Sc₃Ga (space group P6₃/mmc, no. 194) | DFT (r2SCAN) | energy of formation: -0.37 eV/atom
Sr2SbBr (space group I41/amd), (101) surface, 17.5 Å film | DFT (r2SCAN) | computed smallest direct gap: 1.501 eV
Pt₆Cu₅Al (space group C2/m, no. 12), substitutional manganese on the copper site (Mn(Cu)) (site 3 of 3), 1 of 15 replaced | DFT (r2SCAN) | density of states within about 0.4 eV of the Fermi level: 0.516 states/eV per atom | spin polarisation near the Fermi level: 2.71 % | net spin moment of the cell: 4.497 μB | largest spin moment on one atom: 3.975 μB
β-zinc diphosphide, substitutional bismuth on the phosphorus site (Bi(P)) (site 1 of 4), 1 of 32 replaced | DFT-LDA | computed widest gap near the Fermi level: 0.310 eV | computed gap between filled and empty levels: 0.310 eV; vs experimental value: undoped ZnP2 (beta, monoclinic, P21/c): band gap = 1.6 eV (exciton optical spectroscopy)